Calculated properties

formula; space group; case; theory; remark; result; measured
Ca₃BiBrCl₂; P4/mmm, No. 123; -; r2SCAN meta-GGA; -; hole eff. mass (directional harmonic avg.) 0.360 m0; -
Sr4GeSeI2; P2/m; -; AM05; -; mean atomic volume 36.0 Å³ per atom; -
TaWNiCu; Pmmm, No. 47; -; r2SCAN meta-GGA; without LO-TO splitting; highest Γ-point phonon frequency 235 cm-1; -
MoPt2-type VPt2; Immm; -2.25% biaxial strain in the (010) plane; HSEsol; -; computed band gap Eg 0.00 eV; -
Sr₂CN₂F₂; P3̄m1, No. 164; +1% [11̄00] uniaxial strain, lateral dimensions fixed; HISS; -; computed band gap Eg 5.53 eV; -
Zr₂C; P3̄m1, No. 164; -; DFT (PBEsol); -; ΔHf -0.65 eV/atom; -
Hf₃Zn₂In; P4/mmm, No. 123; +0.5% strain applied along the [001] axis; HSE06 hybrid DFT; -; frequency of the lowest Γ-point optical mode (negative values denote imaginary frequencies) 61.15 cm-1; -
ordered Ba₀.₅Sr₀.₅PbO₂; P4/mmm, No. 123; -; evGW0@r²SCAN; -; computed band gap Eg 0.33 eV; -
Zr₄GaN₂S; P6̄m2, No. 187; -; r2SCAN meta-GGA; -; "cell parameter a 3.328 angstrom; length of lattice vector c 12.96 angstrom; calculated density 6.610 g cm⁻³; average nearest-neighbor distance 2.402 angstrom"; -
SiGe₂; Imm2, No. 44; -; DFT (PBEsol); without LO-TO splitting; highest Γ-point phonon frequency 401 cm-1; -
ZrNb₃C₄; Cmmm, No. 65; -; HSE06 hybrid DFT; -; DOS within ~0.2 eV of EF 0.282 states/eV per atom; -
3R-MoS₂; R3m, No. 160; -1% strain applied along the [11̄00] axis; HSE06+D3; -; mean atomic volume 17.5 Å³ per atom; unstrained MoS2 (R3m): volume = 17.68 Å³/atom (diffraction)
Pt₂Al₃; I4/mmm, No. 139; constrained to the Ru₂Al₃ lattice; MS2; -; DOS within ~0.2 eV of EF 0.219 states/eV per atom; -
CsRbLi₂SnSe₄; P2, No. 3; -; HSE06 hybrid DFT; -; ΔHf -1.14 eV/atom; -
cassiterite (SnO₂); -; +0.8% strain applied along the [110] axis; AM05; -; frequency of the lowest Γ-point optical mode (negative values denote imaginary frequencies) 114.2 cm-1; -
Ca2MgTe3; P-3m1; -; DFT (PBEsol); -; ΔHf -1.37 eV/atom; -
Ba₂TaSnO₆; P4/mmm, No. 123; +1.5% strain applied along the [110] axis; DFT (PBEsol); -; "DOS within ~0.2 eV of EF 0.099 states/eV per atom; energy relative to the unstrained structure 2.069 meV per atom; axial stress under uniaxial loading (tensile positive) 3.070 GPa"; -
Mg₄NbPN₆; Cm, No. 8; -; HSE06 hybrid DFT; doubtful; me* 0.94 m0; -
ordered Cd₀.₇₅Zn₀.₂₅S; P4̄m2, No. 115; -; LAK; -; computed band gap Eg 2.08 eV; -
Ca₂AgGa; Fm3̄m, No. 225; -; SevenNet-0 (machine-learned potential); without LO-TO splitting; highest Γ-point phonon frequency 164 cm-1; -
Li2AlIrO4; P2/m; +1% biaxial strain in the (100) plane; DFT (PBEsol); without LO-TO splitting; highest Γ-point phonon frequency 598 cm-1; -
FeCoSnSi₃; C2, No. 5; -; r²SCAN-L; -; DOS within ~0.4 eV of EF 0.613 states/eV per atom; -
SrCaZrPbO₆; R3, No. 146; +1.6% strain applied along the [11̄00] axis; r2SCAN meta-GGA; -; "cell parameter a 5.873 angstrom; length of lattice vector c 14.34 angstrom; calculated density 6.141 g cm⁻³; average nearest-neighbor distance 2.165 angstrom; minimum distance from Ca to its nearest neighbors 2.382 angstrom; d_max from Ca to its first coordination shell 2.482 angstrom"; -
Ba₂SrCdS₄; Cmmm, No. 65; -; DFT-LDA; -; computed band gap Eg 1.24 eV; -
ScZrV₂Sb₂; I4mm, No. 107; -; HSE06 hybrid DFT; -; "second-order elastic constant C33 222.6 GPa; second-order elastic constant C44 57.07 GPa; Hill-averaged Poisson ratio 0.291; polycrystalline longitudinal sound velocity 5.515 km/s; polycrystalline shear wave velocity 2.994 km/s; elastic Debye temperature θD 372.0 K"; -
Zn₃Hg₃Se₂S₄; Cm, No. 8; -; HISS; -; computed band gap Eg 1.81 eV; -
ordered Ga₀.₈Al₀.₂P₀.₆As₀.₄; R3m, No. 160; biaxially strained by +3% in the (101̄0) plane; r2SCAN meta-GGA; -; "energy relative to the unstrained structure 19.96 meV per atom; mean biaxial stress (tension positive) 4.806 GPa"; -
Mg₂V₂O₇; P1̄, No. 2; biaxially strained by -2% in the (010) plane; PET-MAD-S 1.6 (machine-learned potential); -; "energy relative to the unstrained structure 5.352 meV per atom; mean biaxial stress (tension positive) -3.559 GPa"; -
BeAg₂Br₄; I4̄2m, No. 121; -; r2SCAN meta-GGA; -; "frequency of the lowest Γ-point optical mode (negative values denote imaginary frequencies) 18.37 cm-1; direction-averaged optical dielectric constant 3.428; isotropically averaged refractive index n(λ → ∞) 1.851; birefringence (ne − no) -0.001"; -
LaGa2AlSb4; C2/m; -; r2SCAN meta-GGA; -; mean bond length between the La site and its 8 nearest neighbours 3.245 angstrom; -
BaSrRuCdO6; Cm; -; r2SCAN meta-GGA; -; "average bond length from Sr to its 5 closest atoms 2.594 angstrom; average bond length from Ba to its 5 closest atoms 2.730 angstrom"; -
ordered BeS₀.₂Se₀.₈; R3m, No. 160; -; r2SCAN meta-GGA; -; mean atomic volume 16.6 Å³ per atom; -